Calculated properties

compound & space group & case & functional & compression modulus [GPa] & experiment \\
\hline
LiFeAs & P4/nmm & - & r²SCAN & 51 & bulk modulus = 57.3 GPa (powder, X-ray diffraction in a helium-loaded diamond anvil cell) \\
Fe$_{2}$CaO$_{4}$ & R-3m, #166 & - & r²SCAN & 144 & Fe2CaO4 (Pnma): bulk modulus = 159 GPa (single crystal, single-crystal X-ray diffraction under pressure) \\
W$_{2}$Si & I4/mcm, #140 & - & r²SCAN & 299 & - \\
Au$_{4}$Cu$_{3}$Ag$_{9}$Te$_{6}$S$_{2}$ & R3, #146 & no spin & r2SCAN+rVV10 & 48 & - \\
KLiMgTe2 & I-4m2 & - & r2SCAN+rVV10 & 22 & - \\
ordered Cs$_{1.5}$Rb$_{0.5}$PbSn$_{0.5}$Si$_{0.5}$ & Cc, #9 & - & r2SCAN+rVV10 & 13 & - \\
AlPO$_{4}$ & R3m, #160 & - & r²SCAN & 55 & AlPO4 (phase not stated): bulk modulus = 36 GPa \\
FePO$_{4}$ & P-1, #2 & - & r2SCAN+U & 81 & FePO4 (P3121): bulk modulus = 24.2 GPa (high-pressure neutron powder diffraction) \\
FeInO3 & R3m & - & r²SCAN & 186 & - \\
HfOS & P2$_{1}$3, #198 & - & r²SCAN & 151 & - \\
CrGeI$_{4}$ & P2/m, #10 & - & r2SCAN+rVV10 & 19 & - \\
La5RuTl2 & Pbam & - & r²SCAN & 46 & - \\